First-principles data

half-Heusler ZnLiAs, +2% uniaxial strain along [110]
functional: SCAN+rVV10
cell volume per atom: 17.1 Å³ per atom

IrRh3 (Pm-3m), -1.5% uniaxial strain along [001]
functional: optB88-vdW
cell volume per atom: 14.1 Å³ per atom

ZnHg3SeTe3 (R3m)
functional: DFT-HSE06
cell volume per atom: 32.2 Å³ per atom

ZnMoO4 (P2/c), -3% biaxial strain in the (100) plane
functional: PET-OMat-S (machine-learned potential)
cell volume per atom: 11.0 Å³ per atom
experiment: unstrained ZnMoO4 (P-1): volume 14.27 Å³/atom (diffraction)

Sn2Pb2Se2STe (Pmmm)
functional: DFT (LDA)
cell volume per atom: 26.9 Å³ per atom

NiPtNb2 (Cmmm)
functional: DFT-HSE06
cell volume per atom: 15.0 Å³ per atom

Ga2Rh3Y (P6/mmm)
functional: rev-vdW-DF2
cell volume per atom: 16.9 Å³ per atom

MgCdZn3S5 (R3m), -1% biaxial strain in the (0001) plane
functional: PET-OMat-S (machine-learned potential)
cell volume per atom: 21.6 Å³ per atom

BiSbTe3 (Cm)
functional: DFT (LDA)
cell volume per atom: 32.8 Å³ per atom

ordered W0.5Mo0.5C (P-6)
functional: DFT-PBEsol
cell volume per atom: 10.9 Å³ per atom

Sc2Cu2SeSTe2 (C2)
functional: DFT-r2SCAN
cell volume per atom: 22.1 Å³ per atom

Hf4N4SO (Cmmm)
functional: DFT-PBEsol
cell volume per atom: 18.4 Å³ per atom

Sn2Cu4Se3STe2 (P1)
functional: optPBE-vdW
cell volume per atom: 25.6 Å³ per atom

Cd8S6SeTe (R3m), +2% uniaxial strain along [0001]
functional: DFT-r2SCAN
cell volume per atom: 27.1 Å³ per atom

ordered Sn0.5Ge0.5 (C2/m), at 8 GPa
functional: PET-OMat-S (machine-learned potential)
cell volume per atom: 26.3 Å³ per atom

Sc2SiGeS6 (R3)
functional: HSE06+D3(BJ)
cell volume per atom: 20.4 Å³ per atom